Computed values

Cs<sub>3</sub>As (P6<sub>3</sub>cm), neutral cesium vacancy (next to 4 As and 8 Cs), 24-atom cell
functional: GGA-PBEsol
density of states within about 0.4 eV of the Fermi energy: 1.010 states/eV per atom

3R β-CuCNS (R3m), Co substituting for Cu, 12.5% Co
functional: r²SCAN
lattice constant a: 3.787 Å
c-axis lattice parameter: 16.30 Å
average distance from the dopant site to its nearest neighbor: 1.892 Å
relative change in mean atomic volume: -0.429 %

Co<sub>2</sub>In<sub>2</sub>SnBi (Cm)
functional: PBEsol+DMFT
maximum dynamically screened moment of a d shell in the paramagnetic state: 0.241 μ_B
maximum short-time (τ = 0) d-shell moment: 1.367 μ_B
ratio of the quasiparticle effective mass to the band mass: 1.379

Mg<sub>4</sub>ZnGa(110) slab (P4/mmm), 11.5 Å film
functional: r2SCAN+rVV10
remark: doubtful
density of states within about 0.2 eV of the Fermi energy: 0.409 states/eV per atom

GaAl3BAs5 (R3m), (11-20) surface, 7.8 Å film
functional: r²SCAN
specific surface energy: 0.68 J/m²

MgCdZn4O6 (Cmmm)
functional: GGA-PBEsol
remark: doubtful: it relaxed to a cell whose proportions differ from the given one's by over 8%
Hill shear modulus: 69.79 GPa
E<sub>VRH</sub>: 184.3 GPa
highest phonon frequency at q = 0 for the cell used in the calculation: 561.2 cm-1
mixing enthalpy with respect to I4/mmm MgZn<sub>2</sub>O<sub>3</sub> and I4/mmm CdZn<sub>2</sub>O<sub>3</sub>: 18.34 meV/atom
ν<sub>H</sub>: 0.321
longitudinal acoustic velocity (polycrystalline average): 6.325 km s⁻¹

Ga<sub>4</sub>N<sub>3</sub>P (I-42m), neutral nitrogen vacancy (site 1 of 2), 32-atom cell, from the pure elements
functional: TM
remark: doubtful: the cell isn't fully relaxed
formation energy E<sub>f</sub>: 2.82 eV

K<sub>3</sub>Cu<sub>3</sub>As<sub>2</sub> (R-3m), neutral copper vacancy, 32-atom cell, from the pure elements
functional: PET-OMat-S+D3(BJ) (machine-learned potential)
formation energy E<sub>f</sub>: 0.53 eV

MgInAl(100) slab (P4/nmm), 7.7 Å film
functional: r²SCAN
specific surface energy: 0.68 J/m²

Fe<sub>2</sub>GaSi (P4/mmm), zinc substitutional on silicon, 1 in 8
functional: PBEsol+DMFT
maximum dynamically screened moment of a d shell in the paramagnetic state: 0.386 μ_B
maximum short-time (τ = 0) d-shell moment: 1.692 μ_B

Ga<sub>2</sub>Ge<sub>2</sub>O<sub>7</sub>(010) slab (P2<sub>1</sub>/c), 9.7 Å film
functional: r2SCAN+D3(BJ)-ATM
specific surface energy: 1.14 J/m²

Sc<sub>2</sub>CF<sub>2</sub> (P-3m1), two-dimensional crystal, 2 layers
functional: PET-MAD-S 1.6+D3(BJ) (machine-learned potential)
energy of cleavage: 0.60 J/m²

Zr<sub>5</sub>Al<sub>3</sub> (I4/mcm)
functional: OFR2
remark: doubtful: it includes the strain energy of another functional's geometry
formation energy: -0.39 eV atom⁻¹
measured: formation enthalpy = -384 kJ/mol (Knudsen effusion)

ordered CdS<sub>0.5</sub>Te<sub>0.25</sub>Se<sub>0.25</sub> (I-4)
functional: PET-OMat-S+D3(BJ) (machine-learned potential)
compression modulus: 52 GPa

PtPdAuGa (P4mm)
functional: HSE12s
density of states within about 0.4 eV of the Fermi energy: 0.208 states/eV per atom

Sr<sub>4</sub>Ti<sub>4</sub>O<sub>11</sub> (Pmm2)
functional: GGA-PBEsol
density of states within about 0.4 eV of the Fermi energy: 0.285 states/eV per atom
spin polarisation of the electronic states near the Fermi level: 7.47 %
maximum spin magnetic moment on a single atom: 0.174 μ_B

α-PbO2-type GeO2 (Pbcn), Se substituting for Ge, 1 in 8
functional: HSE06
computed widest band gap in the vicinity of the Fermi level: 3.290 eV
computed gap between the highest occupied and lowest unoccupied levels: 3.290 eV
measured: undoped GeO2 (amorphous): optical gap = 5.6 eV (absorption edge, fused glass)

Zr<sub>3</sub>Ta<sub>3</sub>SiGe<sub>2</sub> (P-6)
functional: r²SCAN
calculated density: 9.981 g cm⁻³
average nearest-neighbor distance: 2.704 Å
lattice constant a: 7.094 Å
c-axis lattice parameter: 3.779 Å
average distance from Si to its 9 nearest neighbors: 2.787 Å
average distance from Ge to its 9 nearest neighbors: 2.764 Å

KInBr<sub>3</sub> (P-3), thallium substitutional on indium (site 2 of 2), 1 in 8
functional: rev-vdW-DF2
remark: doubtful: it includes the strain energy of another functional's geometry
substitutional energy: 0.79 eV

Rh<sub>2</sub>Pd<sub>13</sub>(001) slab (P-1), 7.6 Å film
functional: HISS
remark: doubtful: it includes the strain energy of another functional's geometry
specific surface energy: 1.79 J/m²

orthorhombic CuGeO<sub>3</sub> (Pmma), chlorine substitutional on oxygen (3-fold site), 1 in 24
functional: r2SCAN+D3(BJ)
remark: not the ground state
lattice constant a: 8.352 Å
unit cell dimension b: 2.944 Å
c-axis lattice parameter: 4.921 Å
mean distance between the dopant and its 3 nearest neighbours: 2.420 Å
relative change in mean atomic volume: 3.091 %

Cu<sub>8</sub>Ge (I4/mmm)
functional: GGA-PBEsol
density of states within about 0.4 eV of the Fermi energy: 0.321 states/eV per atom

TiPd<sub>7</sub>Cu<sub>4</sub> (P-3m1), indium substitutional on palladium (next to 4 Cu, 7 Pd and 3 Ti), 14.3% In
functional: GGA-PBEsol
density of states within about 0.4 eV of the Fermi energy: 0.548 states/eV per atom

SrTaNO<sub>2</sub> (I4cm), carbon substitutional on nitrogen, 1 in 8
functional: GGA-PBEsol
substitutional energy: 4.33 eV